[r²SCAN+D3(BJ)] ordered SnS0.5SeTe0.5 (P3m1, trigonal): atomic volume = 27 Å³/atom
[SevenNet-0 (machine-learned potential)] As1 Ga1 In3 N2 Sb1 (Cm, monoclinic) (remark: doubtful: it relaxed to a cell whose proportions differ from the given one's by over 8%): K0 = 52 GPa
[rVV10] TiPt2S2Se4 (C2/m): formation energy from the elements = -0.6 eV/atom
[r²SCAN+rVV10] 2H-MoTe2 (P63/mmc), -1% uniaxial strain along [1-100]: calculated electronic band gap = 0.9 eV [observed: unstrained MoTe2 (2H, P63/mmc): band gap 0.88 eV (300 K, infrared measurement at ambient conditions)]
[r2SCAN] Al2 Se5 (I4/m, tetragonal), biaxially strained by +1% in the (001) plane, cell otherwise fixed: strain energy Es = 0.653 meV per atom, mean in-plane stress σ∥ (positive = tensile) = 0.403 GPa
[PBEsol] B2 Fe1 O6 Tl1 (R-3, rhombohedral), lattice parameters set to InFeB2O6 values: magnetic moment per atom = 0.5 μB/atom
[r²SCAN+rVV10] N3 W1 Zr2 (C2/m, monoclinic): atomic volume = 11 Å³/atom
[r2SCAN] CaMgAgAuCd (C2221), on the lattice of CaMgAgAuZn: D(E) averaged from about 0.2 eV below to about 0.2 eV above EF = 0.461 states/eV per atom
[SevenNet-l3i5 (machine-learned potential)] Lu1 S1 Se1 Tl1 (P-6m2, hexagonal): formation energy from the elements = -1.4 eV/atom
[LDA] Ge1 Pd4 (Cmmm, orthorhombic) (remark: doubtful: it includes the strain energy of another functional's geometry): formation energy from the elements = -0.3 eV/atom
[B1WC] BeHF (I212121): mixing energy relative to BeH2 and BeF2 in the I-42d structure = 62.27 meV per atom
[r2SCAN] Sr2Au2ZnSi5 (Amm2): transverse acoustic velocity vT in polycrystalline form = 2.389 km s⁻¹, θD^el = 293.9 K